First-principles data

Calculations on Pt3PdSi4 (Pm, No. 6) (+1.2% biaxial strain in the (100) plane) with PBEsol yield a cell parameter a of 5.516 Å, a unit-cell edge length b of 3.610 Å, a lattice parameter c of 6.027 Å, a density of 11.12 g/cm3, an average nearest-neighbor distance ⟨dNN⟩ of 2.424 Å and a minimum first-shell distance around Pd of 2.423 Å. Calculations on CsTaS3 (P63mc, No. 186) (-1% biaxial strain in the (0001) plane) with r2SCAN yield a cell parameter a of 7.343 Å, a lattice parameter c of 6.047 Å, a density of 4.823 g/cm3, an average nearest-neighbor distance ⟨dNN⟩ of 2.585 Å, a minimum first-shell distance around Cs of 3.675 Å and a largest Cs–ligand distance in the first coordination shell of 3.786 Å. Calculations on HfZrTiN3 (P3m1, No. 156) (-1% uniaxial strain along [0001]) with PBE yield a cell parameter a of 3.178 Å, a lattice parameter c of 7.634 Å, a density of 8.943 g/cm3, an average nearest-neighbor distance ⟨dNN⟩ of 2.209 Å, a minimum first-shell distance around N of 2.161 Å and a largest N–ligand distance in the first coordination shell of 2.306 Å. With r2SCAN, we obtain for rock-salt NaCl (Fm-3m) a cell parameter a of 5.586 Å, a density of 2.227 g/cm3, an average nearest-neighbor distance ⟨dNN⟩ of 2.793 Å, a minimum first-shell distance around Na of 2.793 Å and a largest Na–ligand distance in the first coordination shell of 2.793 Å. In the lab, it shows a = 5.64 Å (cubic) and a density of 2.2 g/cm³ (rock salt, 290 K). Calculations on HfPtS4 (P2/m) (+3% uniaxial strain along [100]) with PBE+D3(BJ) yield a cell parameter a of 5.802 Å, a unit-cell edge length b of 3.581 Å, a lattice parameter c of 5.843 Å, a density of 6.870 g/cm3, an average nearest-neighbor distance ⟨dNN⟩ of 2.443 Å and a minimum first-shell distance around Pt of 2.416 Å. Calculations on ScMnCo (Imma, No. 74) with PBEsol (remark: not the ground state) yield a cell parameter a of 4.552 Å, a unit-cell edge length b of 4.991 Å, a lattice parameter c of 6.967 Å, a density of 6.665 g/cm3, an average nearest-neighbor distance ⟨dNN⟩ of 2.477 Å and a minimum first-shell distance around Mn of 2.276 Å. With PBE, we obtain for WMo4Re12Mn12 (I-43m, No. 217) a cell parameter a of 9.191 Å. With PBE, we obtain for ZnIn2SnO6 (P-6m2, No. 187) a cell parameter a of 3.548 Å, a lattice parameter c of 12.07 Å, a density of 6.434 g/cm3, an average nearest-neighbor distance ⟨dNN⟩ of 2.063 Å, a minimum first-shell distance around Sn of 1.991 Å and a largest Sn–ligand distance in the first coordination shell of 2.048 Å. Calculations on Hf4Se7Te (Pm, No. 6) (+2% biaxial strain in the (001) plane) with PBE+D3(BJ) yield a cell parameter a of 6.577 Å, a unit-cell edge length b of 3.807 Å, a lattice parameter c of 12.27 Å, a density of 7.539 g/cm3, an average nearest-neighbor distance ⟨dNN⟩ of 2.692 Å and a minimum first-shell distance around Se of 2.658 Å. With r²SCAN+D3(BJ), we obtain for MgSn5O6 (Cm, No. 8) (at 6 GPa) a cell parameter a of 10.16 Å, a unit-cell edge length b of 5.274 Å, a lattice parameter c of 6.862 Å, a density of 6.530 g/cm3, an average nearest-neighbor distance ⟨dNN⟩ of 2.089 Å and a minimum first-shell distance around O of 1.978 Å. With PBE, we obtain for Sn3SiO8 (Cmmm, No. 65) (+1% biaxial strain in the (100) plane) a cell parameter a of 6.568 Å, a unit-cell edge length b of 6.680 Å, a lattice parameter c of 6.276 Å, a density of 6.178 g/cm3, an average nearest-neighbor distance ⟨dNN⟩ of 1.935 Å and a minimum first-shell distance around O of 1.858 Å. With r2SCAN, we obtain for SnSi3C2Ge2 (Cm, No. 8) (-0.5% biaxial strain in the (001) plane) a cell parameter a of 11.58 Å, a unit-cell edge length b of 3.603 Å, a lattice parameter c of 6.349 Å, a density of 4.725 g/cm3, an average nearest-neighbor distance ⟨dNN⟩ of 2.055 Å and a minimum first-shell distance around Si of 1.889 Å. With LDA, we obtain for MnCoGa2 (Fm-3m, No. 225) a cell parameter a of 5.684 Å, a density of 9.163 g/cm3 and an average nearest-neighbor distance ⟨dNN⟩ of 2.461 Å. Experiment gives it a = 5.829 Å (300 K, neutron powder diffraction). With PBEsol, we obtain for BaPbHf2O6 (P4/mmm) a cell parameter a of 4.147 Å, a lattice parameter c of 8.290 Å, a density of 9.286 g/cm3 and an average nearest-neighbor distance ⟨dNN⟩ of 2.240 Å. With PBE, we obtain for BaMnSb2 (I4/mmm, No. 139) a cell parameter a of 4.459 Å, a lattice parameter c of 24.55 Å, a density of 5.931 g/cm3, an average nearest-neighbor distance ⟨dNN⟩ of 3.050 Å, a minimum first-shell distance around Sb of 2.735 Å and a largest Sb–ligand distance in the first coordination shell of 3.153 Å. In experiments on BaMnSb2 (I4/mmm), a = 4.53, c = 24.34 Å (diffraction). With PBE+D3(BJ), we obtain for FeNbAs2Cl2 (P-6m2, No. 187) (no spin) a cell parameter a of 3.081 Å, a lattice parameter c of 13.09 Å, a density of 5.700 g/cm3 and an average nearest-neighbor distance ⟨dNN⟩ of 2.464 Å.